First-principles data

formula & symmetry & case & measured & theory & remark & highest optical phonon frequency at Γ [cm⁻¹] \\
\hline
3C-SiC & F-43m, No. 216 & (001) biaxial strain, ε$_∥$ = +1.5%, ε$_⊥$ = 0 & unstrained SiC (3C (zinc blende), F-43m): highest zone-centre phonon = 797.5 cm⁻¹ (292 K, FTIR reflectance) & EDIP (force field) & without LO-TO splitting & 1095 \\
HgCd$_5$S$_3$Se$_3$ & P3m1, No. 156 & - & - & DFT (r2SCAN) & without LO-TO splitting & 288 \\
alpha-CaF$_2$ & - & under uniaxial strain of -1.5% in the [110] direction & unstrained CaF2 (fluorite, Fm-3m): highest zone-centre phonon = 323 cm⁻¹ (single crystal, 300 K, Raman spectroscopy) & DFT-PBE & without LO-TO splitting & 309 \\
Tl$_2$ClI & - & two-dimensional (2D) nanosheet, biaxial strain ε$_∥$ = +3% & - & PET-OMAD-S (machine-learned potential) & without LO-TO splitting & 155 \\
Si$_3$C$_5$ & P-43m, No. 215 & - & - & PET-OMat-S (machine-learned potential) & without LO-TO splitting & 876 \\
NiSi$_2$ & Fm-3m, No. 225 & (111) biaxial strain, ε = -1% & - & DFT-PBE & without LO-TO splitting & 324 \\
Hf$_2$ZrBa$_3$O$_9$ & P4/mmm, No. 123 & - & - & MACE-MPA-0 (machine-learned potential) & without LO-TO splitting & 736 \\
YPdIn & F-43m & - & - & DFT-PBE & without LO-TO splitting & 148 \\
CsGeI$_2$Br & Pmmm, No. 47 & - & - & DFT-PBE & without LO-TO splitting & 128 \\
Ti$_2$ZnCaO$_6$ & P4/mmm, No. 123 & - & - & rigid-ion Morse (force field) & without LO-TO splitting & 772 \\
SnSi$_4$C$_5$ & R3m, No. 160 & - & - & PET-OMAD-S+D3(BJ) (machine-learned potential) & without LO-TO splitting & 917 \\
tiemannite (HgSe) & - & (111) biaxial strain, ε = +2.4% & unstrained HgSe (F-43m): highest zone-centre phonon = 133 cm⁻¹ (90 K, Raman scattering) & DFT-PBEsol & without LO-TO splitting & 121 \\
SiGe & Pmna, No. 53 & (001) biaxial strain, ε$_∥$ = -3%, ε$_⊥$ = 0 & Si0.5Ge0.5 (diamond-type random alloy, Fd-3m): highest zone-centre phonon = 490 cm⁻¹ (film, 300 K, Raman scattering) & DFT (r2SCAN) & without LO-TO splitting & 533 \\
ReW$_3$O$_{12}$ & Amm2, No. 38 & - & - & PET-OMAD-S (machine-learned potential) & without LO-TO splitting & 1005 \\
Na$_2$Rb$_2$PBr & P4mm, No. 99 & - & - & PET-MAD-S 1.6 (machine-learned potential) & without LO-TO splitting & 251 \\
GeSiO4 & Cmmm & - & - & DFT-PBE & without LO-TO splitting & 840 \\
HgBa2CoO4 & P4/mmm & - & - & SevenNet-l3i5 (machine-learned potential) & doubtful: it relaxed to a cell whose proportions differ from the given one's by over 8%; without LO-TO splitting & 579 \\
AlNi$_6$Ru & P4/mmm, No. 123 & - & - & SevenNet-0 (machine-learned potential) & without LO-TO splitting & 324 \\
Sn$_6$Cu$_5$Co & P-3m1, No. 164 & - & - & DFT-PBEsol & without LO-TO splitting & 263 \\
PtS$_2$ & P-3m1, No. 164 & - & PtS2 (P-3m1): highest zone-centre phonon = 343 cm⁻¹ (film, Raman) & GFN1-xTB (tight binding) & without LO-TO splitting & 261 \\
Ti$_2$SrBaO$_6$ & P4/mmm, No. 123 & under uniaxial strain of +1.5% in the [001] direction & - & PET-OMAD-S (machine-learned potential) & without LO-TO splitting & 659 \\
Cu$_3$Cl$_2$Br & Immm, No. 71 & - & - & PET-OMat-S (machine-learned potential) & without LO-TO splitting & 173 \\
ZnMgO$_2$ & P3m1, No. 156 & (0001) biaxial strain, ε = +1% & - & DFT-PBE & without LO-TO splitting & 508 \\
cubic perovskite HfPbO$_3$ & - & - & - & CHGNet 0.3.0 (machine-learned potential) & without LO-TO splitting & 529 \\